Computed values

Q: What does DFT (r2SCAN) give for the (001) TiCoGa2 surface (#63) (slab thickness = 6.2 Å)?
A: The γ_surf is 1.96 J m-2.

Q: What does DFT (r2SCAN) give for MgSc3Ru2 (#123)?
A: The V/N is 18.9 Å³ per atom.

Task: estimate the DFT (PBEsol) result for Ta2TiC2Si (I4mm).
Answer: density of states N(E) averaged over approximately E_F ± 0.4 eV 0.324 states/eV per atom

Q: What does PET-OMat-S (machine-learned potential) give for Cu_Fe in FeZrBr6 (#12) (1 in every 4 substituted) (remark: doubtful: it includes the strain energy of another functional's geometry)?
A: The energy of substitution is 0.49 eV.

Task: estimate the rVV10 result for a free-standing 2D crystal of NiCO5 (#1) (2-layer).
Answer: cleavage energy 0.33 J m-2

Task: estimate the hybrid DFT (HSE06) result for LaY2InO (#123).
Answer: density of states N(E) averaged over approximately E_F ± 0.4 eV 0.569 states/eV per atom

Q: What does DFT (PBEsol) give for the (100) surface of FrK2NbO4 (I-42m) (16.2 Å film) (remark: doubtful: the cell isn't fully relaxed)?
A: The ionization energy is 5.43 eV.

Q: What does hybrid DFT (HSE06) give for a (100) film of Mn2Pt5Zn (about 8 Å thick ({110} on the underlying cubic axes))?
A: The net magnetic moment μ is 1.23 μ_B/atom.

Task: estimate the DFT (PBEsol) result for RuW3Ni2Cu2Al8 (#69).
Answer: heat of formation -0.22 eV/atom

Task: estimate the MACE-MPA-0 (machine-learned potential) result for V_Sn[0] (4-fold site) in Co3Sn7 (#229) (supercell of 40 atoms, under cobalt-rich conditions).
Answer: defect formation enthalpy ΔH_f 1.08 eV

Q: What does hybrid DFT (HSE06) give for the (010) In2B2PAs3 surface (#8) (slab thickness = 5.6 Å)?
A: The electron affinity is 4.73 eV.

Task: estimate the DFT (r2SCAN) result for F_i[0] in Ga2O3 (#194) (supercell of 40 atoms).
Answer: total magnetic moment per cell 1 Bohr magnetons and maximum atom-resolved spin moment 0.576 Bohr magnetons

Q: What does DFT (PBEsol) give for Ta2NbTe4 (#6)?
A: The calculated band-gap energy is 0.00 eV.

Q: What does hybrid DFT (HSE06) give for the (110) Nb2Ni2GeSi surface (#26) (slab thickness = 9.8 Å)?
A: The calculated band-gap energy is 0.00 eV.

Q: What does PET-MAD-S 1.6 (machine-learned potential) give for ordered Hf2Sb0.75As0.25 (#38)?
A: The ω_max(Γ) of the simulation cell is 211.8 cm-1 and the E_mix (ref. Hf2As and Hf2Sb, both I4/mmm) is 18.03 meV per atom.

Q: What does OFR2 give for Hg_In in Pt7In (#225) (1 in every 4 substituted)?
A: The density of states N(E) averaged over approximately E_F ± 0.4 eV is 1.027 states/eV per atom.

Task: estimate the optB86b-vdW result for Cr3Ru (P4/mmm).
Answer: density of states N(E) averaged over approximately E_F ± 0.4 eV 1.124 states/eV per atom, spin polarization near the Fermi level 11.93 % and maximum atom-resolved spin moment 0.645 Bohr magnetons

Q: What does PBEsol+DMFT give for the (10-10) surface of Fe6Ge2P (P-62m) (10.9 Å film)?
A: The maximum dynamically screened moment of a d shell in the paramagnetic state is 2.317 Bohr magnetons and the largest unscreened (instantaneous) d-shell local moment is 2.598 Bohr magnetons.

Experimentally, Fe3Si (Fm-3m) has an ordered moment of 1.2 μB (for Fe).
Q: What does optB88-vdW give for Fe3Si (#225)?
A: The density of states N(E) averaged over approximately E_F ± 0.4 eV is 0.934 states/eV per atom, the spin polarization near the Fermi level is 9.99 % and the maximum atom-resolved spin moment is 2.485 Bohr magnetons.

Task: estimate the hybrid DFT (HSE06) result for Sb substituting for V in MgV2O4 (I41/amd) (1 in 8) (remark: doubtful: it includes the strain energy of another functional's geometry).
Answer: energy of substitution 5.89 eV

Q: What does DFT-LDA give for Zn substituting for Si (site 1 of 2) in keatite (SiO2) (P43212) (1 in 12)?
A: The total magnetic moment per cell is 2 Bohr magnetons and the maximum atom-resolved spin moment is 0.364 Bohr magnetons.

Task: estimate the DFT (PBEsol) result for Ta2AuAl (P4mm).
Answer: V/N 16.8 Å³ per atom

Q: What does DFT (PBEsol) give for La_V in hexagonal VB2 (1 in every 8 substituted)?
A: The energy of substitution is 6.25 eV.

Q: What does DFT (r2SCAN) give for Fe_Ni (11-fold site) in Ni6HfGe4 (#187) (1 in every 18 substituted) (remark: doubtful: a missing or small moment may come from starting with too little spin, or none)?
A: The energy of substitution is 0.92 eV.

Task: estimate the DFT (r2SCAN) result for Cd2HgSSeTe (#5).
Answer: V/N 29.8 Å³ per atom

Q: What does PET-OMAD-S (machine-learned potential) give for Ca substituting for Y in LaYPd6 (P4/mmm) (1 in 4)?
A: The energy of substitution is 1.51 eV.

Task: estimate the DFT (PBEsol) result for O_N (next to 4 Sc and 2 Zr) in Sc3ZrN4 (#65) (1 in every 16 substituted).
Answer: energy of substitution -2.14 eV

Task: estimate the DFT (r2SCAN) result for CaYSc2Se4 (#10).
Answer: density of states N(E) averaged over approximately E_F ± 0.4 eV 0.511 states/eV per atom

Task: estimate the TASK result for Ca_Mg in MgSnPAs (#24) (1 in every 10 substituted).
Answer: calculated maximum gap around the Fermi energy 2.106 eV and calculated occupied-unoccupied gap 2.106 eV

Q: What does hybrid DFT (HSE06) give for a neutral Cd vacancy (site 2 of 4) in CdZnO2 (Cm) (32-atom cell, from the pure elements) (remark: doubtful: it includes the strain energy of another functional's geometry)?
A: The defect formation enthalpy ΔH_f is 5.59 eV.

Q: What does PET-OMAD-S (machine-learned potential) give for the (001) BaCuSn2 surface (#63) (slab thickness = 9.2 Å)?
A: The γ_surf is 0.68 J m-2.

Q: What does DFT (r2SCAN) give for the (010) surface of PtNi3 (C2/m) (5.2 Å film)?
A: The density of states N(E) averaged over approximately E_F ± 0.2 eV is 1.080 states/eV per atom, the spin polarization near the Fermi level is -72.20 % and the maximum atom-resolved spin moment is 0.972 Bohr magnetons.